First-principles data

Calculations on Hg2Zn5Te7 (space group I-4m2) with r²SCAN yield an energy of formation of -0.45 eV per atom. With SCAN+rVV10, we obtain for manganese aluminum germanide (space group I4mm) an energy of formation of -0.19 eV per atom. Experimentally, K2ReCl6 (Fm-3m) has a formation enthalpy of -1333 kJ/mol, or -1.535 eV/atom (solution thermochemistry). Calculations on antifluorite potassium hexachlororhenate with r²SCAN (remark: not the ground state) yield an energy of formation of -1.55 eV per atom. With r²SCAN, we obtain for ZrMnNi₆ (space group P4/mmm) an energy of formation of -0.27 eV per atom. With PET-OMat-S (machine-learned potential), we obtain for GaSc4N5 (space group R-3m) an energy of formation of -1.57 eV per atom. Calculations on SnRhF₆ (space group R3̄) with SevenNet-l3i5 (machine-learned potential) yield an energy of formation of -1.98 eV per atom. With SevenNet-l3i5 (machine-learned potential), we obtain for BaCaRuAlO₆ (space group F4̄3m) (remark: not the ground state) an energy of formation of -2.23 eV per atom. Calculations on TiMnFe2Ir2Al2 (space group Fmm2) with r²SCAN (remark: doubtful: it includes the strain energy of another functional's geometry) yield an energy of formation of -0.54 eV per atom. With rMS-RPBEl, we obtain for MnTe₅ (space group Cmmm) (remark: not the ground state; doubtful: it includes the strain energy of another functional's geometry) an energy of formation of -0.10 eV per atom. With MACE-MPA-0 (machine-learned potential), we obtain for Sc₄Ta₃NbO₁₆ (space group C2) an energy of formation of -3.31 eV per atom. Calculations on Nb₅C₄N (space group R3̄m) with MACE-MPA-0 (machine-learned potential) yield an energy of formation of -0.64 eV per atom. Calculations on C6H12CuN2O8 (space group P-1) with rVV10 yield an energy of formation of -0.62 eV per atom. With LDA, we obtain for Rh3Ni5 (space group I-4m2) (remark: doubtful: it includes the strain energy of another functional's geometry) an energy of formation of 0.06 eV per atom. Calculations on TiSn3S6Se2 (space group C2) with PET-OMat-S (machine-learned potential) yield an energy of formation of -0.54 eV per atom. Calculations on Si₅C₃ (space group P4̄m2) with WC yield an energy of formation of 0.83 eV per atom. With GGA-PBEsol, we obtain for Nb₄N₃ (space group R3̄m) an energy of formation of -1.09 eV per atom. Calculations on NbRhCu₂Ni₂ (space group Imm2) with GGA-PBEsol yield an energy of formation of -0.19 eV per atom. Calculations on C₁₄H₄S₁₂ (space group P1̄) with r2SCAN+D3(BJ) yield an energy of formation of 0.23 eV per atom. With r²SCAN, we obtain for Y₄CuAg₂In (space group R3̄m) an energy of formation of -0.39 eV per atom. With r²SCAN, we obtain for Ca2MgSe3 (space group Immm) an energy of formation of -2.00 eV per atom. With MACE-MPA-0 (machine-learned potential), we obtain for Cs₂CuCl₃Br (space group I4mm) an energy of formation of -1.42 eV per atom. With GGA-PBEsol, we obtain for Ti₃Pd₂PtGe₂Si (space group Amm2) an energy of formation of -0.84 eV per atom. When GeS2 (P21/c) is measured, the formation enthalpy is -125 kJ/mol (at 298 K, by fluorine bomb calorimetry). With r2SCAN-L, we obtain for GeS2 (space group P63/mmc) (remark: doubtful: it includes the strain energy of another functional's geometry) an energy of formation of 0.10 eV per atom. With r²SCAN, we obtain for Au₃Ag (space group Pmm2) an energy of formation of -0.04 eV per atom. With r²SCAN, we obtain for Mg₆FeS₆O₂ (space group I4/mmm) an energy of formation of -1.50 eV per atom. With r²SCAN, we obtain for CoNi6Cu5 (space group Immm) an energy of formation of 0.06 eV per atom. Calculations on Ga₂Al₄P₃Sb₃ (space group P4̄m2) (P4̄m2 atomic arrangement with 44% mixed pairs) with r²SCAN yield an energy of formation of -0.38 eV per atom. With GGA-PBEsol, we obtain for NbWCo₈ (space group P4/m) an energy of formation of -0.02 eV per atom. Calculations on ordered GaP₀.₇₅As₀.₂₅ (space group I4̄2m) with GGA-PBEsol yield an energy of formation of -0.38 eV per atom. Calculations on Sc₂CoIn₈ (space group P4/mmm) with PET-OMat-S (machine-learned potential) yield an energy of formation of -0.23 eV per atom. With r²SCAN, we obtain for HfZrS₃Te (space group P3m1) (remark: doubtful: it includes the strain energy of another functional's geometry) an energy of formation of -1.61 eV per atom. With GGA-PBEsol, we obtain for CuSnSb₂ (space group I4̄2d) an energy of formation of 0.11 eV per atom.